{"compound": "ZrRuAl", "space_group": "Cmcm, orthorhombic", "method": "TM", "remark": "doubtful: it includes the strain energy of another functional's geometry", "ΔHf [eV per atom]": -0.60}
{"compound": "Hf3SeS5", "space_group": "R3, rhombohedral", "method": "rev-vdW-DF2", "remark": "doubtful: it includes the strain energy of another functional's geometry", "ΔHf [eV per atom]": -1.67}
{"compound": "BaFeSO", "space_group": "P21/m", "method": "r2SCAN meta-GGA", "ΔHf [eV per atom]": -1.89}
{"compound": "In3Al4P3As4", "space_group": "R3m, rhombohedral", "method": "mBEEF", "remark": "doubtful: it includes the strain energy of another functional's geometry", "ΔHf [eV per atom]": -0.50}
{"compound": "ordered BeSe0.25S0.75", "space_group": "Amm2, orthorhombic", "method": "PET-OMAD-S (machine-learned potential)", "ΔHf [eV per atom]": -0.97}
{"compound": "ordered W0.5Mo0.5Pt", "space_group": "I4/mmm, tetragonal", "method": "vdW-DF-cx", "ΔHf [eV per atom]": -0.24}
{"compound": "NbPd6Sb", "space_group": "P4/mmm, tetragonal", "method": "HSE06 hybrid DFT", "remark": "doubtful: it includes the strain energy of another functional's geometry", "ΔHf [eV per atom]": -0.52}
{"compound": "In2Al2N3Sb", "space_group": "Cm, monoclinic", "method": "r²SCAN+SOC", "remark": "doubtful: it includes the strain energy of another functional's geometry", "ΔHf [eV per atom]": -0.37}
{"compound": "BaGaInS4", "space_group": "P4/nbm, tetragonal", "method": "DFT (PBEsol)", "ΔHf [eV per atom]": -1.13}
{"compound": "KYRuH6", "space_group": "F-43m, cubic", "method": "r2SCAN meta-GGA", "ΔHf [eV per atom]": -0.50}
{"compound": "CuGaSiSe4", "space_group": "I-4, tetragonal", "method": "r²SCAN+D3(BJ)", "remark": "doubtful: it includes the strain energy of another functional's geometry", "ΔHf [eV per atom]": -0.53}
{"compound": "yttrium tantalate", "space_group": "I4_1/amd, tetragonal", "method": "LAK", "remark": "doubtful: it includes the strain energy of another functional's geometry", "ΔHf [eV per atom]": -3.55, "observed": "YTaO4 (M' monoclinic, P2/c): formation enthalpy = -2067 kJ/mol (powder, 298 K, oxide melt solution calorimetry with literature oxide enthalpies)"}
{"compound": "ScNaS2", "space_group": "R-3m, rhombohedral", "method": "DFT (PBEsol)", "ΔHf [eV per atom]": -1.80}
{"compound": "Ba4CuAu3", "space_group": "P-6m2, hexagonal", "method": "DFT (PBEsol)", "ΔHf [eV per atom]": -0.46}
{"compound": "Cu3SbTe2S2", "space_group": "Cmm2, orthorhombic", "method": "r²SCAN+D4", "ΔHf [eV per atom]": -0.17}
{"compound": "Mo5RuPtAl", "space_group": "Pmm2, orthorhombic", "method": "PET-OMat-S (machine-learned potential)", "ΔHf [eV per atom]": -0.18}
{"compound": "HfMoGa", "space_group": "Imma, orthorhombic", "method": "PET-MAD-S 1.6 (machine-learned potential)", "ΔHf [eV per atom]": -0.36}
{"compound": "Zr2MoSe3Te3", "space_group": "P3m1, trigonal", "method": "rVV10", "ΔHf [eV per atom]": -0.78}
{"compound": "IrPtGe4", "space_group": "P4/mmm, tetragonal", "method": "DFT (PBEsol)", "ΔHf [eV per atom]": -0.33}
{"compound": "BaScNi2Si2", "space_group": "P4mm, tetragonal", "method": "r2SCAN meta-GGA", "ΔHf [eV per atom]": -0.56}
{"compound": "MgScTi", "space_group": "I4mm, tetragonal", "method": "DFT (PBEsol)", "ΔHf [eV per atom]": 0.05}
{"compound": "Ni4AgIn", "space_group": "Cmmm, orthorhombic", "method": "OFR2", "ΔHf [eV per atom]": 0.06}
{"compound": "magnesium sesquicarbide", "space_group": "Pnnm, orthorhombic", "method": "rev-vdW-DF2", "ΔHf [eV per atom]": 0.26, "observed": "formation enthalpy = 79.5 kJ/mol, or 0.165 eV/atom (298 K)"}
{"compound": "SrBaNH", "space_group": "R3m", "method": "r2SCAN meta-GGA", "ΔHf [eV per atom]": -0.74}
{"compound": "TaW3CN3", "space_group": "Pmm2", "method": "DFT-LDA", "ΔHf [eV per atom]": -0.76}
{"compound": "Cs2FeGeTe4", "space_group": "I-42m", "method": "DFT (PBEsol)", "ΔHf [eV per atom]": -0.42}
{"compound": "NaRhTe2", "space_group": "R-3m, rhombohedral", "method": "DFT (PBEsol)", "ΔHf [eV per atom]": -0.54}
{"compound": "PtAg2Cu4", "space_group": "I4/mmm, tetragonal", "method": "rVV10", "ΔHf [eV per atom]": 0.10}
{"compound": "CaLaRu2Sn2", "space_group": "P4mm, tetragonal", "method": "MACE-MPA-0 (machine-learned potential)", "ΔHf [eV per atom]": -0.46}
{"compound": "CaTa2O6", "space_group": "Imm2", "method": "r2SCAN meta-GGA", "ΔHf [eV per atom]": -3.21}
{"compound": "AgCNTe", "space_group": "Pnnm", "method": "HSE06 hybrid DFT", "ΔHf [eV per atom]": 0.31}
{"compound": "AlB2-type hafnium diboride", "space_group": "P6/mmm, hexagonal", "method": "r2SCAN meta-GGA", "ΔHf [eV per atom]": -1.07, "observed": "formation enthalpy = -336.1 kJ/mol"}